DFT results

ordered In0.875Ga0.125As0.125Sb0.875 in Cm, no. 8 by PET-OMat-S (machine-learned potential) → formation energy -0.12 eV per atom
sinoite (disilicon dinitride oxide), ε_[010] = +3%, uniaxial by SevenNet-0 (machine-learned potential) → average volume per atom 12.4 Å³ per atom; vs experiment: unstrained Si2N2O (Cmc21): volume = 11.82 Å³/atom (diffraction)
CoNiSi2 in P4/mmm by DFT (PBE) → basal-plane resistivity scaling figure of merit (ρ0λ) 8.208 10⁻¹⁶ Ω m², ρ × λ parallel to the c axis 10.56 10⁻¹⁶ Ω m²
Co2O8ReW in P2, no. 3 by r2SCAN+rVV10 (remark: doubtful) → near-Fermi-level density of states (DOS, window half-width ≈ 0.4 eV) 0.227 states/eV per atom, spin polarization near the Fermi level -99.25 %, maximum atom-resolved spin moment 2.632 Bohr magnetons
Cd2S2SeZn in P3m1, no. 156, ε_[11-20] = +2.4%, uniaxial by SevenNet-0 (machine-learned potential) → strain energy per atom 2.037 meV per atom, σ (uniaxial, tension positive) 1.081 GPa
CaHCl, sheet by r2SCAN+D3(BJ)-ATM+SOC → direction-averaged hole mass mh (harmonic mean) 3.605 m₀
BiSbSeTe2, 2D sheet by DFT (PBEsol) → lattice parameter along the a axis 4.212 angstrom, lattice parameter b 7.308 angstrom, average nearest-neighbor distance ⟨dNN⟩ 2.984 angstrom, thickness excluding van der Waals radii 7.155 angstrom
Al2BaO6Ti in R32, no. 155, at p = 4.5 GPa by DFT (PBE) (remark: doubtful) → direction-averaged hole mass mh (harmonic mean) 0.975 m₀
ordered InAs0.25P0.25Sb0.5 in Pm, no. 6, ε_[100] = -1%, uniaxial by PET-OMAD-S (machine-learned potential) → strain energy per atom 0.369 meV per atom, σ (uniaxial, tension positive) -0.364 GPa
BeCdTe3Zn in P3m1, no. 156 by SevenNet-0+D3(BJ) (machine-learned potential) → incompressibility 47 GPa
As2O6Sr in P-31m, no. 162, in the CaAs2O6 lattice by DFT (PBE) → calculated band gap 3.56 eV
ordered Al0.5Ga0.5P0.5Sb0.5 in Pm, no. 6 by DFT-LDA → direction-averaged hole mass mh (harmonic mean) 0.288 m₀
BSc3Sn in Pm-3m, no. 221, ε_[111] = -1%, uniaxial by DFT-LDA → average volume per atom 18.7 Å³ per atom; vs experiment: unstrained BSc3Sn (Pm-3m): volume = 19.10 Å³/atom (diffraction)
YSc2N3 in Cmcm by r2SCAN meta-GGA → formation energy -1.97 eV per atom
YGa2 in P6/mmm by r2SCAN meta-GGA → ΘD (elastic) 386.2 K
ordered In0.25Ga0.75Te0.25Se0.75 in P3m1, no. 156, under +1.2% shear between [1-100] and [11-20] by r2SCAN+D3(BJ)-ATM → effective mass of electrons 0.14 m₀
Si2TiW in Pm, no. 6, ε_[100] = -0.8%, uniaxial by DFT (PBEsol) → lattice parameter along the a axis 4.773 angstrom, lattice parameter b 4.002 angstrom, c-axis length 11.89 angstrom, density 8.416 g/cm³, average nearest-neighbor distance ⟨dNN⟩ 2.493 angstrom, shortest Si–X distance (X in the first shell) 2.466 angstrom
delta-Sb2Te by DFT (PBE) (remark: doubtful) → near-Fermi-level density of states (DOS, window half-width ≈ 0.2 eV) 0.088 states/eV per atom
Co4CuRu in C2/m, no. 12 by MACE-MPA-0 (machine-learned potential) → modulus of rigidity (Hill average) 100.0 GPa, Hill Young's modulus EH 255.7 GPa, polycrystalline Poisson's ratio ν (Hill average) 0.278, speed of sound (longitudinal, polycrystalline) 5.863 km/s, isotropic aggregate VS 3.253 km/s, ΘD (elastic) 474.9 K
AgTa2 in P-3m1, no. 164 by DFT (PBE) → lowest zone-center optical phonon frequency (negative if imaginary) -28.54 cm-1
ordered Mg0.5Cd0.25Zn0.25O in P4/mmm, no. 123, +3% equibiaxial strain in (001) by HSE06 hybrid DFT → calculated smallest direct gap 3.624 eV
CdI2-type platinum diselenide, in the PtS2 lattice by r2SCAN+rVV10 → C13 72.67 GPa, C33 64.03 GPa, C44 52.06 GPa, polycrystalline Poisson's ratio ν (Hill average) 0.299; vs experiment: PtSe2 (layered, P-3m1): C33 = 31.8 GPa (film, low-frequency Raman and coherent phonon spectroscopy)
CoNiRuSi6 in P3m1, no. 156 by r2SCAN+rVV10 → formation energy -0.37 eV per atom
Mo2NbSe8W in Pmm2, no. 25 by GFN1-xTB (tight binding) → near-Fermi-level density of states (DOS, window half-width ≈ 0.4 eV) 0.314 states/eV per atom, modulus of rigidity (Hill average) 25.63 GPa, Hill Young's modulus EH 65.61 GPa, polycrystalline Poisson's ratio ν (Hill average) 0.280